Simulation summary

| Compound | Space group | Case | Functional | Remark | Result | expt. |
|---|---|---|---|---|---|---|
| Al$_3$PAs$_2$ (010) surface | Imm2 | film thickness 6.0 Å | PW91 | - | ionization energy 5.61 eV | - |
| HfTiN2 | P2/m | Pb substituting for Ti (site 2 of 2), 1 in 6 | PBE | - | density of states within about 0.4 eV of the Fermi level 0.384 states/eV per atom | - |
| HfZrS$_2$Se$_2$ | P2/m | nanosheet, layer number N = 1 | PBE+D3(BJ) | - | mean distance to the nearest neighbour 2.586 Å; height between the outermost atoms 3.252 Å; lattice constant a 3.689 Å; lattice constant b 6.370 Å | - |
| 1T-TiS$_2$ | - | Sc$_{\mathrm{Ti}}$, biaxial ε$_∥$ = +3% on (0001), 11.1% Sc | PBE+D3(BJ) | - | density of states within about 0.4 eV of the Fermi level 0.170 states/eV per atom | - |
| NaCl | - | (001)-oriented film, film thickness ~14 Å | PBE | - | electron affinity 1.60 eV | - |
| Cd$_4$HgS$_5$ (11$\bar{2}$0) surface | R3m | film thickness 8.3 Å | r²SCAN | - | ionization energy 6.13 eV | - |
| Ga$_2$SeS | P3m1 | nanosheet, layer number N = 1 | MACE-MPA-0+D3(BJ) (machine-learned potential) | - | cleavage energy 0.33 J/m2 | - |
| HfO$_2$ (100) surface | P4$_2$/nmc | film thickness 14.2 Å | PBEsol | - | surface energy 1.26 J/m2 | - |
| Pb$_2$SSe | P4/nmm | Pb$_{\mathrm{Se}}^{0}$, 32-atom supercell | PBE | - | theoretical gap between filled and empty levels 0.000 eV | - |
| Co$_2$NiSi$_6$ (100) surface | I4/mmm | film thickness 7.5 Å | WC | - | work function 4.97 eV | - |
| TlGaAlP3 | Imm2 | (010) surface, 4.0 Å film | r²SCAN+D3(BJ) | - | electron affinity 3.86 eV | - |
| LaAlO$_3$ (100) surface | I4/mcm | film thickness 5.4 Å | HSE06@PBE | - | theoretical smallest direct gap 5.390 eV | bulk LaAlO3 (perovskite, R-3c): band gap 5.6 eV |
| SrCa$_2$Ga$_3$Ge$_3$H$_3$ | R3 | - | PBEsol | - | hole mass (harmonic mean over directions) 0.211 m_e; shear modulus (Hill average) 42.66 GPa; Young's modulus (Hill average) 101.6 GPa; highest zone-centre vibration of the computed cell 1175 cm⁻¹; energy of mixing from CaGaGeH and SrGaGeH in the P3m1 structure 1.606 meV/atom; Poisson's ratio (Hill average) 0.191 | - |
| Ge$_4$SSe$_3$ | Pm | - | rev-vdW-DF2 | - | lattice constant a 4.372 Å; lattice constant b 3.840 Å; lattice constant c 10.88 Å; β of the conventional cell 90.36 ° | - |
| InAlPSb | P3m1 | - | PBE | - | lattice constant a 4.254 Å; lattice constant c 7.135 Å; density 4.374 g/cm³; mean distance to the nearest neighbour 2.585 Å; shortest distance between two atoms 2.534 Å | - |
| NaSn$_2$ | C2/m | In$_{\mathrm{Sn}}$ (site 2 of 5), 1 in every 16 substituted | LDA | - | density of states within about 0.4 eV of the Fermi level 0.208 states/eV per atom | - |
| Sb$_2$Te$_3$ | R$\bar{3}$m | nanosheet, layer number N = 1 | PBE+D3(BJ) | - | ionization energy 4.89 eV | - |
| SrCa$_4$S$_5$ (11$\bar{2}$0) surface | R$\bar{3}$m | film thickness 6.1 Å | r²SCAN | doubtful: it includes the strain energy of another functional's geometry | surface energy 1.08 J/m2 | - |
| CuPt-ordered GaAlAs$_2$ (11$\bar{2}$0) surface | - | film thickness 8.1 Å | PET-OMat-S (machine-learned potential) | - | surface energy 0.63 J/m2 | - |
| HfTiSi$_2$ (010) surface | Pmc2$_1$ | film thickness 15.3 Å | PBEsol | - | work function 3.98 eV | - |
| Pt$_2$Al$_3$ | P$\bar{3}$m1 | Al$_{\mathrm{Pt}}^{0}$, 30-atom supercell, Al-rich conditions | r²SCAN | doubtful: it includes the strain energy of another functional's geometry | defect formation energy 0.29 eV | - |
| Cd$_4$Zn$_4$SbSe$_5$Te$_2$ | P1 | pair in the close arrangement | LDA | doubtful: it includes the strain energy of another functional's geometry | interaction energy of the pair (negative for attraction) -0.933 eV | - |
| Mg$_2$CdZnS$_4$ | Pm | Sb$_{\mathrm{S}}$ (next to 3 Mg and 1 Zn), 1 in every 16 substituted | PBEsol | doubtful | net spin moment of the cell 0.332 μB; largest spin moment on one atom 0.088 μB | - |
| Ni$_2$GeSi | P2$_1$/m | In$_{\mathrm{Si}}$, 1 in every 8 substituted | PBE | - | density of states within about 0.4 eV of the Fermi level 0.295 states/eV per atom | - |
| Sb$_4$Se$_3$Te$_3$ | C2/m | - | SevenNet-l3i5+D3(BJ) (machine-learned potential) | - | lowest optical phonon at the zone centre (negative if imaginary) 42.19 cm⁻¹ | - |
| TaHfSe$_4$ | P2/m | - | LDA | - | density of states within about 0.2 eV of the Fermi level 0.363 states/eV per atom | - |
| Sc4Ir7Si6 | Im-3m | Sb substituting for Si, 1 in 12 | PBE | - | lattice constant a 8.113 Å; mean distance from the doped site to its 5 nearest neighbours 2.667 Å; change in volume per atom 1.785 % | - |
| B4P3N | - | sheet | PBE | - | theoretical band gap 1.51 eV | - |
| 1T-PtSe$_2$ | - | - | r²SCAN+D3(BJ) | - | lattice constant a 3.733 Å | a = 3.72, c = 5.06 Å (CdI2 type (C6)) |
| FeB-type LaSi (010) surface | - | film thickness 6.0 Å | WC | - | density of states within about 0.2 eV of the Fermi level 1.087 states/eV per atom | - |
| TaMoS$_2$Te$_2$ | P3m1 | As$_{\mathrm{S}}$ (next to 3 Mo), 1 in every 8 substituted | LDA | doubtful: the cell may not be fully relaxed | density of states within about 0.4 eV of the Fermi level 0.520 states/eV per atom | - |
| anatase-type ZrO2 | I41/amd | (001) surface, 10.7 Å film | HSE06@PBE | - | theoretical smallest direct gap 5.306 eV | bulk ZrO2 (monoclinic, P21/c): smallest direct gap 5.3 eV (electron energy loss spectroscopy) |